Computed values

barium metaniobate (space group #51) by TPSSh -> computed band gap 2.78 eV [observed: BaNb2O6 (C2221): band gap 3.77 eV (powder, diffuse reflectance)]
GaB3N3As (space group #156) by HSE06 (remark: doubtful) -> computed smallest direct gap 0.494 eV
NiCo2 (space group #227), lattice parameters set to RhCo2 values by LDA -> net magnetic moment 1.35 μB per atom
zinc-blende aluminium arsenide, (001) biaxial strain, ε = -1% by PET-OMat-S (machine-learned potential) -> energy relative to the unstrained cell 1.665 meV/atom, mean in-plane stress, positive in tension -1.122 GPa
trigonal elemental selenium (space group #152), +1.5% uniaxial strain parallel to [11-20] by r²SCAN+D3(BJ) -> lowest optical phonon at the zone centre (negative if imaginary) 105.9 cm⁻¹
V4Mn5O12 (space group #15) by r²SCAN+rVV10 -> net magnetic moment 1.48 μB per atom
PbMgS2 (space group #156), 4 GPa by PET-MAD-S 1.6 (machine-learned potential) -> volume 26.0 Å³ per atom
Ag2CuIn4 (space group C2/m) by PBEsol -> density of states within about 0.2 eV of the Fermi level 0.369 states/eV per atom